DFT results

compound & space group & system & method & remark & result & measured \\
\hline
K$_2$H$_2$TeS & Cm & - & GAM & doubtful & ΔE$_{mix}$ vs. P1 KHTe and P1 KHS 10.49 meV per atom & - \\
Cd$_2$STe & R3m & - & Stillinger-Weber (force field) & without LO-TO splitting & highest phonon wavenumber at q = 0 (without LO–TO splitting) 353 cm-1 & - \\
In$_2$Si$_2$O$_7$ & C2/m & - & G0W0+BSE & - & real part of the complex refractive index at 589 nm with excitonic effects 1.842 & - \\
intermetallic Ti$_2$NbMg & P4/mmm & - & r2SCAN meta-GGA & - & average volume per atom 19 Å^3/atom & - \\
SrCO$_3$ & R3m & - & MS0 & - & computed E$_{gap}$ 5.2 eV & - \\
In$_3$BP$_3$Sb & Amm2 & - & GGA-PBEsol & - & effective mass of electrons 0.06 m0 & - \\
GeSi5 & I-4m2 & -1.6% uniaxial strain along [001] & B1WC & - & computed direct band gap 1.059 eV & - \\
Al4P2AsSb & Amm2 & +0.75% biaxial strain in the (001) plane & PET-OMat-S+D3(BJ) (machine-learned potential) & - & lattice thermal conductivity at 300 K, averaged over x, y and z 29.67 W m-1 K-1; average lattice thermal conductivity of the isotopically pure crystal at 300 K 30.10 W m-1 K-1 & - \\
intermetallic MgSc$_3$Pt$_2$ & P4/mmm & - & r²SCAN+SOC & - & E$_f$ -0.9 eV atom⁻¹ & - \\
PbSnZn$_2$Te$_4$ (lead tin zinc telluride) & C2/m & - & DFT-LDA & - & lowest optical-branch frequency at the BZ center (negative for an imaginary mode) 23.78 cm-1 & - \\
zinc-blende AlN & - & uniaxial [110] strain of -3% & DFT-LDA & - & average volume per atom 10 Å^3/atom & unstrained AlN (P63mc): volume 10.43 Å³/atom (diffraction) \\
SrZn$_2$Cl$_6$ (strontium zinc chloride) & C2/m & - & DD-RSH-CAM & - & computed E$_{gap}$ 8.1 eV & - \\
Ta$_3$C$_2$S & P6$_3$/mmc & - & MACE-MPA-0 (machine-learned potential) & - & lowest optical-branch frequency at the BZ center (negative for an imaginary mode) 34.97 cm-1 & - \\
HfPdCoSi$_2$ (hafnium palladium cobalt silicide) & I$\bar{4}$m2 & - & HSE06 hybrid DFT & - & computed E$_{gap}$ 0.0 eV & - \\
Sn$_5$CdS$_6$ (tin cadmium sulfide) & C2/m & - & GGA-PBEsol & - & bulk modulus K 59 GPa & - \\
SiGe5Sb8 & Cc & - & GGA-PBEsol & - & E$_f$ 0.2 eV atom⁻¹ & - \\
D019 Ti3Sn & P63/mmc & - & r2SCAN meta-GGA & - & ρ$_{calc}$ 6.108 g/cm^3; average nearest-neighbor distance ⟨d$_{NN}$⟩ 2.914 Å; a-axis lattice constant 5.889 Å; unit-cell edge length c 4.750 Å; average distance from the Sn site to its 12 nearest neighbors 2.939 Å & density 6 g/cm³, a = 5.916, c = 4.764 Å (D0_19, Ni3Sn type) \\
CuAl$_2$Se$_4$ (copper aluminum selenide) & I$\bar{4}$2m & - & PET-OMAD-S (machine-learned potential) & without LO-TO splitting & highest phonon wavenumber at q = 0 (without LO–TO splitting) 388 cm-1 & - \\
intermetallic Ta$_2$RhRu & P4/mmm & - & DFT-LDA & - & average volume per atom 15 Å^3/atom & - \\
OsGa3 & P42/mnm & at 9 GPa & GLLB-SC & - & computed E$_{gap}$ 1.0 eV & - \\
KHSe & R3m & - & r2SCAN meta-GGA & - & bulk modulus K 15 GPa & - \\
V$_2$CGe MAX phase & - & - & r2SCAN meta-GGA & - & average volume per atom 12 Å^3/atom & - \\
intermetallic Ti$_7$Au & P4/mmm & - & PET-OMAD-S (machine-learned potential) & doubtful: it relaxed to a cell whose proportions differ from the given one's by over 8% & lowest optical-branch frequency at the BZ center (negative for an imaginary mode) 72.99 cm-1 & - \\
intermetallic NiIn$_2$ & Fm$\bar{3}$m & using the PdIn$_2$ cell parameters & GGA-PBEsol & - & electronic DOS in a window of about ±0.2 eV centered on the Fermi energy 0.495 states/eV per atom; Fermi-surface average of v$_F$ 8.876 10⁵ m/s; largest local spin magnetic moment μ$_{spin}$ 0.000 Bohr magnetons & - \\
intermetallic HfZr$_2$Pt$_3$Ga$_3$ & Amm2 & - & GGA-PBEsol & - & bulk modulus K 174 GPa & - \\
zinc-blende InSb & - & +3.6% strain along the [110] axis, no transverse cell relaxation & r2SCAN meta-GGA & - & lowest optical-branch frequency at the BZ center (negative for an imaginary mode) 162.0 cm-1 & - \\
Nb$_2$C (niobium carbide) & Pnnm & - & r2SCAN meta-GGA & - & average volume per atom 14 Å^3/atom & - \\
intermetallic Nb$_2$MoRh & Fm$\bar{3}$m & - & HSE06 hybrid DFT & - & computed E$_{gap}$ 0.0 eV & - \\
Pb$_2$MgSn$_3$Se$_6$ (lead magnesium tin selenide) & C2/m & - & MACE-MPA-0 (machine-learned potential) & - & E$_f$ -0.6 eV atom⁻¹ & - \\
MgRuNiAl & F-43m & - & HSE06 hybrid DFT & - & E$_f$ -0.5 eV atom⁻¹ & - \\
PbSi$_4$C & Imm2 & - & r2SCAN meta-GGA & - & average volume per atom 19 Å^3/atom & - \\
LuSnSbO$_6$ & P312 & - & r2SCAN meta-GGA & - & E$_f$ -2.3 eV atom⁻¹ & - \\